Simulation summary

r²SCAN gives Sc4Ga3Si5 (Cm, #8) a volume of 17.3 Å³ per atom. In the lab, unstrained HfB2 (P6/mmm) shows a volume of 9.90 Å³/atom (diffraction). SOGGA predicts that AlB2-type HfB2 (P6/mmm) (+2% uniaxial strain along [1-100]) has a volume of 9.8 Å³ per atom. GGA-PBEsol predicts that Sr3Ga2As4 (C2/m, #12) has a volume of 25.7 Å³ per atom. GGA-PBEsol predicts that MnPd5 (P-62m, #189) (remark: not the ground state) has a volume of 14.5 Å³ per atom. BEEF-vdW predicts that VTeSe (P2/m, #10) (remark: doubtful: it relaxed to a cell whose proportions differ from the given one's by over 8%) has a volume of 24.4 Å³ per atom. BEEF-vdW gives VAu (P4/nmm) (at 16 GPa) a volume of 14.7 Å³ per atom. SCAN predicts that FeB-type TiSi ((100) biaxial strain, ε = -0.8%) has a volume of 14.5 Å³ per atom. GGA-PBEsol predicts that AuPd2 (Immm) has a volume of 15.3 Å³ per atom. r²SCAN predicts that BeCdZn2Te4 (Cm, #8) has a volume of 28.6 Å³ per atom. MACE-MPA-0 (machine-learned potential) gives Ca2Rh2Ag (C2/m, #12) a volume of 21.7 Å³ per atom. GGA-PBEsol predicts that MgLu3O (Pm-3m) has a volume of 20.1 Å³ per atom. PET-OMAD-S (machine-learned potential) predicts that Zr2Ti2SiGe (Imma) has a volume of 17.4 Å³ per atom. B3LYP+SOC predicts that Li2CdI4 (I-42m, #121) has a volume of 41.0 Å³ per atom. MACE-MPA-0 (machine-learned potential) predicts that Ba2SeH2 (P-3m1, #164) has a volume of 27.7 Å³ per atom. r²SCAN gives LaCoNiAs2 (I-4m2, #119) (remark: doubtful: it relaxed to a cell whose proportions differ from the given one's by over 8%) a volume of 17.7 Å³ per atom. LDA gives Au2CuAl3 (P-3m1, #164) a volume of 14.9 Å³ per atom. GGA-PBEsol gives BaSrIrGa (R3m, #160) a volume of 33.5 Å³ per atom. WC predicts that VCuAl (I4mm, #107) has a volume of 12.9 Å³ per atom. optB86b-vdW gives KGeO6I (P312) (+1.2% uniaxial strain along [1-100]) a volume of 14.9 Å³ per atom. GAM predicts that CoCuPd8 (Cmmm, #65) (at a pressure of 3 GPa) has a volume of 15.0 Å³ per atom. r²SCAN predicts that HfSn2GeO8 (Immm, #71) has a volume of 11.5 Å³ per atom. PET-OMat-S (machine-learned potential) predicts that CaSiAs2 (I-42d) has a volume of 24.7 Å³ per atom. HSE12+SOC predicts that Nb5Cr (Cmmm) has a volume of 16.8 Å³ per atom. PET-OMAD-S (machine-learned potential) gives Cd3ZnSe3Te (Cm, #8) a volume of 28.1 Å³ per atom. r²SCAN gives NbAl3 (R-3m) a volume of 15.6 Å³ per atom. rev-vdW-DF2 gives GaAl2P3 (Immm, #71) a volume of 16.6 Å³ per atom. MS0 predicts that MgSeO4 (I-4) (-1.5% biaxial strain in the (001) plane) has a volume of 18.3 Å³ per atom. Measurements on unstrained ScS (Fm-3m) find a volume of 17.23 Å³/atom (diffraction). SOGGA predicts that rocksalt ScS (uniaxial strain ε = -2.25% along [001]) has a volume of 16.6 Å³ per atom. r²SCAN+D3(BJ)-ATM+SOC predicts that SrPd7 (Fm-3m, #225) has a volume of 16.3 Å³ per atom. GGA-PBEsol gives GaIn2Sb3 (P3m1, #156) a volume of 32.6 Å³ per atom. As measured, FeNi3 (Pm-3m) has a volume of 11.14 Å³/atom (diffraction). r²SCAN-L predicts that FeNi3 (P4/mmm, #123) (remark: not the ground state) has a volume of 10.9 Å³ per atom. r²SCAN predicts that Nb3MoRu2 (Cmmm) has a volume of 16.0 Å³ per atom.